Calculated properties

Compound; Space group; Case; measured; Functional; Computed band gap [eV]
tetragonal ordered W₀.₅Mo₀.₅Se₃; No. 99; -; -; DFT-r2SCAN; 0.00
orthorhombic CaMgF₄; No. 65; +1.2% [100] uniaxial strain; -; GW (G₀W₀@PBE); 10.51
monoclinic ordered Sc₀.₅In₀.₅N; No. 12; -; -; DFT-PBEsol; 1.23
MgCd2O3; P-3m1; +2% biaxial strain in the (0001) plane, other dimensions held; -; HSE06@PBE; 1.70
orthorhombic Si₃Ge₂Sn; No. 44; under biaxial strain of +1.2% in the (001) plane; -; LAK; 0.55
trigonal Al₃PAs₂; No. 156; +3% shear deformation between [112̄0] and [0001]; -; HSE06+D3(BJ); 1.95
beta-GaN; -; -; band gap = 3.23 eV (cubic, 300 K); GW (G₀W₀@PBE); 2.62
hexagonal GeSb2Te4; R-3m; -; -; optB88-vdW; 0.00
monoclinic Ge₂Sb₂Te₅; No. 8; -; Ge2Sb2Te5 (hexagonal): optical gap = 0.5 eV (indirect, r = 2, approximate, Tauc plot); HSEsol; 0.00
trigonal ordered Mg₀.₂₅Zn₀.₇₅S; No. 156; under uniaxial strain of -3.6% in the [0001] direction, other dimensions fixed; Mg0.25Zn0.75S (alloy, P63mc): band gap = 3.95 eV (film, 300 K, optical transmission); LDA (VWN); 2.28
TaSbO5; Cmcm; at 6 GPa; -; HSE06@PBE; 3.90
HfTaSi2; Immm; on the lattice of TiTaSi2; -; DFT-PBEsol; 0.00
rhombohedral ScIn₂AlO₆; No. 146; -; -; revPBE; 3.01
β-V2O5; P21/m; -; V2O5 (Pmmn): optical gap = 2.31 eV (powder, diffuse reflectance); PBE+rVV10L; 1.49
trigonal Cd₂Pb₂S₃Se; No. 156; in the unit cell of Cd₂Hg₂S₃Se; -; rev-vdW-DF2; 0.66
rhombohedral CrF₃; No. 167; -; -; DFT-PBEsol; 1.06
CdCO; I212121; -; -; DFT-PBE; 0.17
rhombohedral CdB₂ZrO₆; No. 148; -; -; HSE06@PBE; 5.50
orthorhombic GaAl₂BN₄; No. 25; 2 GPa; -; HSE06@PBE; 3.00
In2Ga3P5; R3m; -; Ga0.6In0.4P (alloy, F-43m): optical gap = 1.85 eV (continuous film 3-3.5 nm thick on GaP(111), ion-implanted and annealed, light absorption edge extrapolation); PBEsol0; 2.28
orthorhombic Mn₃PtZn₄; No. 65; -; -; DFT (LDA); 0.00
ordered Hf₀.₅Zr₀.₅Se₂; -; 2D sheet, in-plane uniaxial ε = +1.2%, ⊥ shortest lattice translation; -; DFT-PBEsol; 0.36
trigonal ReMoSSe₃; No. 156; -; -; DFT-PBE; 0.00
monoclinic ordered Hf₀.₇₅Ti₀.₂₅O₂; No. 10; -; -; GW (G₀W₀@PBE); 4.01
orthorhombic ordered Sn₀.₂Si₀.₃Ge₀.₅; No. 44; +3% [010] uniaxial strain; -; vdW-DF-cx; 0.00
Ge; -; 2D sheet; -; PW91; 0.00
trigonal CoAg₂Al₃; No. 156; in the ferromagnetic phase; -; WC; 0.00
Sn₂Ge₂Se₅S₃; -; 2D sheet, strained +1.2% along both in-plane axes; -; HSE06@PBE; 1.06
orthorhombic Tl₆SiGeF₁₄; No. 65; 3 GPa; -; revPBE; 3.50
rutile MgF2; P42/mnm; -; band gap = 12.0 eV; PBE+D3; 6.95
cubic Ti₆Ni₇Ga₁₆; No. 225; 6 GPa; -; LAK; 0.00
rhombohedral CoPt₂NiSi₂; No. 160; 20 GPa; -; rev-vdW-DF2; 0.00